First-principles data

When LuVO4 (I41/amd) is measured, the volume is 12.80 Å³/atom (298 K, diffraction). We ran DFT-HSE06 on zircon-type LuVO4 (I41/amd) and found that its volume per atom is 12.8 Å3/atom.
When MgLiCsS$_{2}$ (C2/m, No. 12) is calculated with DFT-PBEsol, the lowest zone-center optical phonon frequency (negative if imaginary) is 43.50 1/cm.
When Ag$_{2}$SrGeS$_{4}$ (I222, No. 23) is calculated with DFT-PBEsol, the enthalpy of formation is -0.77 eV per atom.
When chalcopyrite BeGeN$_{2}$ is calculated with DFT (LDA), the hole effective mass (harmonic mean over directions) is 0.565 m_e.